First-principles data

Compound, Symmetry, System, experiment, Method, Remark, Result
ZrTi₂VSi₄, Pmmm, -, -, r²SCAN+D3(BJ)-ATM, -, density of states within about 0.2 eV of the Fermi level 0.532 states/eV per atom
vanadium(III) oxybromide, -, "freestanding sheet, uniaxial Δa/a_0 = +2%, with a the shortest lattice vector", -, GGA-PBE, -, "density of states within about 0.2 eV of the Fermi level 0.766 states/eV per atom; spin polarisation near the Fermi level 100 %; largest spin moment on one atom 1.895 μB; energy relative to the unstrained cell 2.213 meV/atom; uniaxial stress, positive in tension 1.835 N/m"
LiO₈, C2/m, -, -, r²SCAN+D3(BJ), -, density of states within about 0.2 eV of the Fermi level 0.350 states/eV per atom
B2 cobalt aluminide, -, "biaxially strained by +2% in the (001) plane, cell otherwise fixed", -, GGA-PBEsol, -, "density of states within about 0.2 eV of the Fermi level 0.461 states/eV per atom; mean Fermi velocity 2.722 10⁵ m/s; energy relative to the unstrained cell 12.08 meV/atom; mean in-plane stress, positive in tension 7.978 GPa"
Sn₄CSi₃, Pmm2, -, -, GGA-PBE, -, density of states within about 0.2 eV of the Fermi level 0.169 states/eV per atom
CdMn₃Te₄, P3̄m1, -, -, LDA+SOC, doubtful, density of states within about 0.2 eV of the Fermi level 0.355 states/eV per atom
NbWSTe₃, P3m1, -, -, vdW-DF-cx, -, density of states within about 0.2 eV of the Fermi level 0.742 states/eV per atom
Ge₂SiC, P4̄m2, "(001) biaxial strain, ε = +2%", -, GGA-PBEsol, -, "density of states within about 0.2 eV of the Fermi level 0.069 states/eV per atom; energy relative to the unstrained cell 7.462 meV/atom; mean in-plane stress, positive in tension 3.779 GPa"
Hf₃Ti₃C₄, P3m1, -, -, r²SCAN+rVV10, -, density of states within about 0.2 eV of the Fermi level 0.368 states/eV per atom
ReMnAl₂Sn₂, P4̄m2, -, -, rSCAN, -, density of states within about 0.2 eV of the Fermi level 0.278 states/eV per atom; spin polarisation near the Fermi level -33.26 %; largest spin moment on one atom 3.168 μB
Tc2Al, I4/mmm, -, -, r²SCAN, -, density of states within about 0.2 eV of the Fermi level 0.531 states/eV per atom; mean Fermi velocity 4.412 10⁵ m/s
In₂PSb, P3m1, -, -, GGA-PBEsol, doubtful, density of states within about 0.2 eV of the Fermi level 0.052 states/eV per atom
ZrTiTe₄, -, "freestanding sheet, biaxially strained in plane by +1.5%", -, WC, -, density of states within about 0.2 eV of the Fermi level 0.378 states/eV per atom
Ba₂TaZrO₆, P4/mmm, at 2.5 GPa, -, r²SCAN, -, density of states within about 0.2 eV of the Fermi level 0.191 states/eV per atom
HfVO₄, Cmmm, at 8 GPa, -, GGA-PBE, -, density of states within about 0.2 eV of the Fermi level 0.519 states/eV per atom; spin polarisation near the Fermi level 99.99 %; largest spin moment on one atom 0.991 μB
CoTi, Pm-3m, -, "shear modulus = 54 GPa, Young's modulus = 143 GPa, C11 = 203 GPa (rectangular parallelepiped resonance), C12 = 129 GPa (rectangular parallelepiped resonance)", GGA-PBE, -, density of states within about 0.2 eV of the Fermi level 1.412 states/eV per atom; mean Fermi velocity 3.131 10⁵ m/s; shear modulus (Hill average) 66.72 GPa; Young's modulus (Hill average) 176.8 GPa; elastic constant C11 258.2 GPa; elastic constant C12 122.8 GPa
MoVS₄, P6̄m2, "(0001) biaxial strain, ε = -3.6%", -, r²SCAN, -, density of states within about 0.2 eV of the Fermi level 0.119 states/eV per atom; spin polarisation near the Fermi level -32.01 %; largest spin moment on one atom 0.870 μB
GaBAsSb, R3m, -, -, GGA-PBE, -, density of states within about 0.2 eV of the Fermi level 0.325 states/eV per atom; mean Fermi velocity 9.612 10⁵ m/s
YGa3N4, Pmmm, -, -, PW91, doubtful, density of states within about 0.2 eV of the Fermi level 0.062 states/eV per atom
ZrCoP, P6̄2m, -, -, GGA-PBE, -, density of states within about 0.2 eV of the Fermi level 0.636 states/eV per atom
CeRhZn₂In₃, P4̄m2, lattice fixed to that of CeRhCd₂In₃, -, GGA-PBEsol, -, density of states within about 0.2 eV of the Fermi level 1.242 states/eV per atom; spin polarisation near the Fermi level 58.47 %; largest spin moment on one atom 0.638 μB
HfNb₂CN₂, P3m1, "(112̄0) biaxial strain, ε = -1%", -, r²SCAN, -, "density of states within about 0.2 eV of the Fermi level 0.401 states/eV per atom; energy relative to the unstrained cell 4.098 meV/atom; mean in-plane stress, positive in tension -5.811 GPa"
tungsten, Fm3̄m, -, -, SCAN, -, density of states within about 0.2 eV of the Fermi level 1.147 states/eV per atom; mean Fermi velocity 5.220 10⁵ m/s
Ti2NBr, Pmm2, +0.75% biaxial strain in the (001) plane, -, GGA-PBE, -, "density of states within about 0.2 eV of the Fermi level 0.575 states/eV per atom; mean Fermi velocity 2.178 10⁵ m/s; energy relative to the unstrained cell 1.340 meV/atom; mean in-plane stress, positive in tension 2.157 GPa"
Sn₂S₂SeTe, P3m1, -, -, r²SCAN+D3(BJ), -, density of states within about 0.2 eV of the Fermi level 0.215 states/eV per atom
HfZrSe₂Te₂, P2/m, "ε_[001] = +1.2%, uniaxial", -, r²SCAN+D3(BJ), -, "density of states within about 0.2 eV of the Fermi level 0.082 states/eV per atom; energy relative to the unstrained cell 1.137 meV/atom; uniaxial stress, positive in tension 1.078 GPa"
MgSnP₂C₂, Pmm2, -, -, r²SCAN, -, density of states within about 0.2 eV of the Fermi level 0.272 states/eV per atom
Pt₄AgCuIn₂, P4/mmm, -, -, GGA-PBEsol, -, density of states within about 0.2 eV of the Fermi level 0.235 states/eV per atom
tungsten phosphide, P6̄m2, -, -, r²SCAN, -, density of states within about 0.2 eV of the Fermi level 0.369 states/eV per atom; mean Fermi velocity 6.966 10⁵ m/s
TaHfN, P31m, lattice fixed to that of TaNbN, -, GGA-PBEsol, -, density of states within about 0.2 eV of the Fermi level 0.394 states/eV per atom
InCrF₄, P4̄3m, -, -, LDA, -, density of states within about 0.2 eV of the Fermi level 0.950 states/eV per atom; spin polarisation near the Fermi level 100 %; largest spin moment on one atom 2.972 μB
TaRuIrCo, Pmmm, "(100) biaxial strain, ε = -1.5%", -, r²SCAN, -, "density of states within about 0.2 eV of the Fermi level 0.719 states/eV per atom; mean Fermi velocity 4.405 10⁵ m/s; energy relative to the unstrained cell 8.155 meV/atom; mean in-plane stress, positive in tension -6.478 GPa"